HSE06@PBE predicts that a 2D sheet of antimony triselenide in Pnma (2 layers) has an ionization energy of 5.25 eV. As measured, Sb2Se3 (orthorhombic, Pbnm setting, Pnma) has an ionisation energy of 5.13 eV ((100) face, XPS valence band edge and secondary electron cut-off).
r2SCAN+D3(BJ)-ATM predicts that a sheet of Ti4N4Cl3Br in Fmm2 (1 layer) has a ΔE<sub>f</sub> of -1.80 eV per atom.